{"formula": "rhombohedral InBiSe2Te", "sg": "R3m", "case": "2D sheet, 3 layers", "xc": "optB88-vdW", "remark": "doubtful", "ionization potential (IP) [eV]": 5.6}
{"formula": "SnGe6Si3", "sg": "R3m", "case": "neutral Ge vacancy (site 4 of 6), 30-atom cell", "xc": "GFN1-xTB (tight binding)", "average DOS within approximately ±0.4 eV of the Fermi level [states/eV per atom]": 0.280}
{"formula": "AlP", "case": "(110) surface slab, about 10 Å thick", "xc": "DFT (PBEsol)", "a [Å]": 3.867, "b [Å]": 5.469, "average nearest-neighbor distance ⟨dNN⟩ [Å]": 2.345, "out-of-plane distance between the outermost atoms [Å]": 8.121}
{"formula": "tetragonal HfC", "sg": "I4/mmm", "case": "N substituting for C, under +0.5% of biaxial strain in the (001) plane, 1 in 16", "xc": "DFT (PBEsol)", "average DOS within approximately ±0.4 eV of the Fermi level [states/eV per atom]": 0.146}
{"formula": "cubic ordered Sr0.25Ca0.75", "sg": "Pm-3m", "xc": "WC", "average DOS within approximately ±0.4 eV of the Fermi level [states/eV per atom]": 1.229}
{"formula": "tetragonal W2B", "sg": "I4/mcm", "case": "under -2% of biaxial strain in the (001) plane", "xc": "DFT (PBE)", "a [Å]": 5.470, "c-axis lattice parameter [Å]": 4.881, "lab value": "unstrained W2B (I4/mcm): a = 5.568, c = 4.744 Å (powder, X-ray diffraction)"}
{"formula": "hexagonal NbTi5", "sg": "P6/mmm", "case": "Zr substituting for Ti (14-fold site), 1 in 30", "xc": "DFT (PBE)", "ΔE_sub [eV]": 0.2}
{"formula": "orthorhombic GaAlNP", "sg": "Pmn21", "xc": "DFT (LDA)", "formation enthalpy [eV/atom]": -0.6}
{"formula": "trigonal WHfC", "sg": "P3m1", "xc": "DFT (PBEsol)", "elastic constant C13 [GPa]": 144.6, "elastic constant C33 [GPa]": 474.8, "elastic constant C44 [GPa]": 105.4, "Hill-averaged Poisson ratio": 0.300, "polycrystalline P-wave velocity [km/s]": 5.199, "polycrystalline transverse sound velocity [km/s]": 2.778}
{"formula": "hexagonal Ga4Ti5", "sg": "P63/mcm", "xc": "DFT (r2SCAN)", "average DOS within approximately ±0.4 eV of the Fermi level [states/eV per atom]": 0.988}
{"formula": "trigonal PtSeTe", "sg": "P3m1", "case": "(11-20)-oriented surface, 9.8 Å film", "xc": "MACE-MPA-0 (machine-learned potential)", "E_surf [J m-2]": 0.7}
{"formula": "CdHgSTe", "sg": "P3m1", "case": "(11-20) surface, 4.5 Å film", "xc": "r2SCAN+D4", "ionization potential (IP) [eV]": 5.8}
{"formula": "M'-TaYO4", "sg": "P2/c", "xc": "DFT (PBEsol)", "theoretical minimum direct energy gap [eV]": 4.324, "lab value": "TaYO4 (C2/c): band gap = 5.0 eV (transmittance)"}
{"formula": "rhombohedral PdIr", "sg": "R-3m", "case": "(10-11)-oriented surface, 9.5 Å film", "xc": "DFT (PBE)", "average nearest-neighbor distance ⟨dNN⟩ [Å]": 2.675, "separation of the film's two opposite outermost atomic planes [Å]": 8.928, "minimum distance between any two atoms [Å]": 2.611}
{"formula": "MgZnSe2", "sg": "R3m", "case": "(11-20) surface, 8.3 Å film", "xc": "LAK", "ionization potential (IP) [eV]": 6.4}
{"formula": "trigonal Ge2SbAlSe5", "sg": "P3m1", "xc": "LDA+SOC", "theoretical minimum direct energy gap [eV]": 0.278}
{"formula": "orthorhombic TiO2", "sg": "Pnma", "xc": "DFT (PBEsol)", "remark": "doubtful: it includes the strain energy of another functional's geometry", "formation enthalpy [eV/atom]": -3.1, "lab value": "TiO2 (phase not stated): formation enthalpy = -218 kcal/mol (291 K, crystalline)"}
{"formula": "cubic GaSb", "case": "(1 1 0)-oriented surface, 8.6 Å film", "xc": "hybrid DFT (HSE06)", "electron affinity (EA) [eV]": 3.7, "lab value": "electron affinity = 4.06 eV (single crystal, (110) face, photoelectric threshold minus gap)"}
{"formula": "1T-TiTe2", "case": "2D sheet, 2 layers", "xc": "rev-vdW-DF2", "cleaving energy [J m-2]": 0.4}
{"formula": "NbW", "sg": "Cmmm", "case": "(010) surface, 15.9 Å film", "xc": "DFT (r2SCAN)", "average DOS within approximately ±0.2 eV of the Fermi level [states/eV per atom]": 0.771}
{"formula": "tetragonal HfSc2SrGe2", "sg": "I4mm", "case": "(1 0 0)-oriented surface, 6.3 Å film", "xc": "DFT (PBE)", "E_vac − EF [eV]": 3.3}
{"formula": "rhombohedral FeNi", "sg": "R-3m", "xc": "DFT (PBEsol)", "average volume per atom [Å^3/atom]": 11, "lab value": "FeNi (P4/mmm): volume = 11.49 Å³/atom (diffraction)"}
{"formula": "YGe2SbTe5", "sg": "P3m1", "case": "As substituting for Te (next to 3 Sb), 5% As", "xc": "rev-vdW-DF2", "remark": "doubtful", "c-axis lattice parameter [Å]": 17.33}
{"formula": "wurtzite AlN", "case": "(10-10)-oriented surface, 16.1 Å film", "xc": "DFT (LDA)", "theoretical band gap [eV]": 2.8, "lab value": "bulk AlN (adamantine, P63mc): band gap = 6.2 eV (300 K)"}